DFT results

trigonal BiMn2Rh3(10-14) (space group P-3m1); r²SCAN; work function 4.39 eV
monoclinic Al4CaMgN8Sr4 (space group C2); an estimate of Ce³⁺'s light (PBEsol ΔSCF and a learned potential's force constants, scaled to measurement); estimated energy of Ce³⁺'s 5d-4f emission 1.79 eV
triclinic Cu3H2O12Si4 (space group P-1), scheme: MBD-FI, parts: layers; HSE06 without dispersion (on r2SCAN+U+rVV10's structures); exfoliation energy in HSE06 without a dispersion term -4.0 meV/Å²
Sr2CoBON (space group P4/nmm); r2SCAN+rVV10; volume 14.4 Å³ per atom